First-principles data

Compound; Space group; experimental value; Theory; Remark; Result
B2 RhAl; Pm-3m; a = 2.98 Å (CsCl type); HSE06+D3; -; lattice constant a 2.929 Å
antifluorite Be2B; -; a = 4.67 Å (cubic); r2SCAN; -; lattice constant a 4.571 Å
MoOCl2; C2/m; a = 12.721, b = 3.755, c = 6.524 Å (monoclinic NbOCl2-type layered, on the paper's own axes); BLYP; it relaxed far from the starting structure; "lattice constant a 22.300 Å; lattice parameter b 3.808 Å; unit-cell parameter c 6.726 Å; β 101.20 deg"
BaCuSeF; P4/nmm; a = 4.239, c = 9.122 Å; PBE; -; "lattice constant a 4.252 Å; unit-cell parameter c 9.225 Å"
hcp Tl; -; a = 3.456, c = 5.526 Å (α, 298 K); r2SCAN+D4; -; "lattice constant a 3.514 Å; unit-cell parameter c 5.532 Å"
CdIn2S4; Fd-3m; a = 10.82 Å; B3LYP; -; lattice constant a 11.070 Å
full-Heusler Ni2TiSn; -; a = 6.09 Å; r2SCAN; -; lattice constant a 6.076 Å
K2CuIn3Se6; C2/c; -; MS2; -; "lattice constant a 11.536 Å; lattice parameter b 11.548 Å; unit-cell parameter c 21.408 Å; β 97.90 deg"
vacancy-ordered double perovskite Cs2SnBr6; -; a = 10.8 Å; revPBE; -; lattice constant a 11.781 Å
CuNb3O8; P2_1/c; a = 7.536 Å (powder X-ray diffraction, on the paper's own axes); vdW-DF-cx; -; "lattice constant a 7.491 Å; lattice parameter b 5.051 Å; unit-cell parameter c 15.244 Å; β 107.37 deg"
half-Heusler TiNiSn; -; a = 5.931 Å (half-Heusler, synchrotron powder XRD); r2SCAN+D3; -; lattice constant a 5.874 Å
beta-FeSO4; -; a = 8.704, b = 6.801, c = 4.787 Å (293 K, diffraction, on the paper's own axes); RPBE; -; "lattice constant a 8.890 Å; lattice parameter b 7.107 Å; unit-cell parameter c 4.966 Å"
GaBr3; P21/c; -; revPBE; it relaxed far from the starting structure; "lattice constant a 10.235 Å; lattice parameter b 8.266 Å; unit-cell parameter c 13.847 Å; β 110.08 deg"
Bi2CdS4; C2/m; a = 13.12, b = 3.986, c = 14.623 Å (single crystal, 296.2 K, single-crystal X-ray diffraction, on the paper's own axes); vdW-DF2; -; "lattice constant a 13.723 Å; lattice parameter b 4.156 Å; unit-cell parameter c 15.277 Å; β 116.53 deg"
bixbyite-type Tl2O3; -; a = 10.59 Å (D5_3 (bixbyite type), diffraction); PBEsol; -; lattice constant a 10.607 Å
CdI2-type MgI2; -; a = 4.14, c = 6.9 Å (CdI2 type); PBE0; -; "lattice constant a 4.177 Å; unit-cell parameter c 7.710 Å"
Nb2AlC MAX phase; -; a = 3.1, c = 13.8 Å (MAX phase); vdW-DF-cx; -; "lattice constant a 3.095 Å; unit-cell parameter c 13.890 Å"
CsCl-type HoRh; -; a = 3.377 Å (diffraction); LAK; -; lattice constant a 3.442 Å
orthorhombic AgNbO3; Pbcm; a = 5.546, b = 5.603, c = 15.636 Å (292 K, diffraction, on the paper's own axes); PBEsol; -; "lattice constant a 5.524 Å; lattice parameter b 5.604 Å; unit-cell parameter c 15.505 Å"
chalcopyrite CuAlS2; I-42d; a = 5.323 Å; B3LYP; -; "lattice constant a 5.418 Å; unit-cell parameter c 10.590 Å"
hcp Mg; P6_3/mmc; a = 3.209, c = 5.211 Å (hcp, 298 K); LDA; -; "lattice constant a 3.132 Å; unit-cell parameter c 5.087 Å"
AlB2-type ThSi2; -; a = 4.136, c = 4.126 Å (AlB2 type, low-temperature form); OFR2; -; "lattice constant a 4.108 Å; unit-cell parameter c 4.129 Å"
CuP2; P2_1/c; a = 5.8, b = 4.806, c = 7.526 Å (X-ray diffraction, on the paper's own axes); BLYP; -; "lattice constant a 5.721 Å; lattice parameter b 5.042 Å; unit-cell parameter c 8.027 Å; β 108.76 deg"
CaGeO3 perovskite; Pnma; a = 5.27 Å (single crystal, 295 K, single-crystal XRD, on the paper's own axes); optB86b-vdW; -; "lattice constant a 5.328 Å; lattice parameter b 7.488 Å; unit-cell parameter c 5.285 Å"
Sr2PbO4-type Cd2SnO4; -; a = 5.546, b = 9.888, c = 3.193 Å (diffraction, on the paper's own axes); PBE0; -; "lattice constant a 5.568 Å; lattice parameter b 9.963 Å; unit-cell parameter c 3.194 Å"
rutile CoF2; -; a = 4.695, c = 3.18 Å (rutile); optB88-vdW; -; "lattice constant a 4.687 Å; unit-cell parameter c 3.209 Å"
Pb3(B3O7)(NO3); Pnma; a = 10.348, b = 7.891, c = 11.212 Å (293 K, diffraction, on the paper's own axes); HSE06; -; "lattice constant a 10.510 Å; lattice parameter b 8.049 Å; unit-cell parameter c 11.258 Å"
η′-Cu6Sn5; -; a = 11.022, b = 7.282, c = 9.827 Å (on the paper's own axes); optB88-vdW; -; "lattice constant a 11.146 Å; lattice parameter b 7.376 Å; unit-cell parameter c 9.987 Å; β 98.67 deg"
HgIn2Se4; I-4; a = 5.75, c = 11.7 Å (defect chalcopyrite, 298 K); PBEsol; -; "lattice constant a 5.847 Å; unit-cell parameter c 11.539 Å"
CdI2-type TiTe2; -; a = 3.767, c = 6.492 Å (single crystal); LDA; -; "lattice constant a 3.666 Å; unit-cell parameter c 6.335 Å"
åkermanite (Ca2MgSi2O7); -; a = 7.843, c = 5.01 Å (akermanite (melilite type)); PBE0; -; "lattice constant a 7.833 Å; unit-cell parameter c 5.002 Å"
LuSi; Cmcm; a = 4.15, c = 3.75 Å (on the paper's own axes); r2SCAN+rVV10; -; "lattice constant a 4.122 Å; lattice parameter b 10.200 Å; unit-cell parameter c 3.740 Å"